Crystal  Symmetry  System  measured  Theory  Remark  Formation energy [eV/atom]
NbWS3Te  Pmm2  -  -  PBE+D3(BJ)  -  -0.86
ordered Sn0.5Ge0.5  R-3m  -  -  DFT-LDA  doubtful: it includes the strain energy of another functional's geometry  0.11
ordered In0.4Ga0.6P  R3m  -  -  DFT (PBEsol)  -  -0.29
TaNbC  P3m1  -  -  r2SCAN meta-GGA  -  -0.68
Cs4WSeO6  P3  -  -  DFT (PBE)  doubtful: it includes the strain energy of another functional's geometry  -1.59
fluorite-type PtAl2  -  -  formation enthalpy = -252 kJ/mol (quoted from the de Boer and Pretorius compilations)  DFT (PBE)  doubtful: it includes the strain energy of another functional's geometry  -0.89
TiNbGe2Si2  C2  -  -  PET-OMAD-S (machine-learned potential)  -  -0.56
Ga5AlAs6  Cm  -  -  SevenNet-0 (machine-learned potential)  -  -0.38
W4SSe7  Cm  sheet, 1 layer  -  r²SCAN+D3(BJ)  -  -0.57
BaLa2Cl8  C2/m  -  -  AM05  -  -2.48
PtCu5  Cmmm  -  -  MACE-MPA-0 (machine-learned potential)  -  -0.09
HfVNiSi2  I-4m2  -  -  DFT (PBE)  doubtful: it includes the strain energy of another functional's geometry  -0.50
ZrNiSi2  Pmn2_1  -  -  DFT (PBEsol)  -  -0.73
CdHgSSe  P3m1  -  -  DFT (PBE)  doubtful: it includes the strain energy of another functional's geometry  -0.35
Tl4Ga4SeSTe6  Amm2  -  -  DFT-LDA  doubtful: it includes the strain energy of another functional's geometry  -0.32
MgGeBr6  R3  sheet, 1 layer  -  PBE+D3(BJ)  -  -1.03